Calculated properties

r²SCAN+rVV10 predicts that lithium iodide [Fm-3m] has a bulk modulus B0 of 23 GPa. In the lab, it shows a bulk modulus of 16.8 GPa (piston volume).
PET-OMat, Reuss's bound at 300 K, on a structure that the potential relaxed and DFT didn't gives hcp dysprosium a bulk modulus B0 of 35 GPa. When it is measured, the bulk modulus is 40.5 GPa (α, hcp, 300 K).
rVV10 gives AlB2-type titanium diboride a bulk modulus B0 of 252 GPa. Measurements on it find a bulk modulus of 260 GPa (powder, high-pressure X-ray diffraction).
r²SCAN+D4 gives Ti2CS [P6_3/mmc] a bulk modulus B0 of 192 GPa. In the lab, it shows a bulk modulus of 140 GPa (hexagonal MAX phase, polycrystal, 298 K, sound velocities).